* orthorhombic CuZn₂Ta₂N₅ in Cmc2₁, No. 36: the study of doping limits (r²SCAN, against HSE06's band edges) p-type doping limit above the VBM 1.73 eV, EC − EF at the n-type doping limit 1.07 eV, lower of the n-type and p-type doping limits 1.07 eV
* Hf4C3Sb2 in P-3m1: r²SCAN+rVV10 theoretical density 10.68 g/cm3, energy relative to the most stable decomposition products 6 meV per atom, cohesive energy per atom 7.07 eV atom⁻¹, D(EF) 0.15 per eV per atom
* cubic VCoRuGa in F4̄3m, No. 216: r²SCAN bulk modulus B 222 GPa
* tetragonal Nb₅Ge₃B in I4/mcm, No. 140, (102) surface plane: r²SCAN (remark: perhaps lowered by a distortion) surface energy per unit area 1.59 J m⁻²
* Gd3InO6 in R-3: r²SCAN theoretical density 7.53 g/cm3, energy relative to the most stable decomposition products 8 meV per atom, cohesive energy per atom 6.39 eV atom⁻¹
* Al35SbB12N48 in P1: r²SCAN formation energy per atom -1.28 eV atom⁻¹
* Ta2O5 in C2/m: HSE06 calculated minimum vertical gap between the valence and conduction bands 4.64 eV; vs experimental value: Ta2O5 (Amm2): band gap 4.0 eV (powder, diffuse reflectance)
* Ta2Pt in P4/nmm: r²SCAN Wulff-shape surface energy Σγ_hkl A_hkl/ΣA_hkl 2.39 J m⁻², percentage area of the main crystallographic form in the equilibrium habit 23 %, ECS flatness 1.12, elongation of the equilibrium crystal habit 1, equilibrium crystal shape (ECS) sphericity Ψ 0.93, formation energy at a particle size of 5 nm -0.141 eV atom⁻¹
* triclinic Lu₇CmMo₁₂O₄₈ in P1, No. 1: r²SCAN theoretical density 4.10 g/cm3, energy relative to the most stable decomposition products 5 meV per atom, cohesive energy per atom 6.19 eV atom⁻¹
* orthorhombic Ag₂CdSnTe₂Se₂ in Fmm2, No. 42, (001) surface plane: r²SCAN+rVV10 surface energy per unit area 0.33 J m⁻²
* CaBe8N6 in C2/m: r²SCANh total magnetic moment per atom 0.00 μB per atom
* tetragonal CsZr₃Te₂ in P4/mmm, No. 123: rev-vdW-DF2 formation energy per atom -0.76 eV atom⁻¹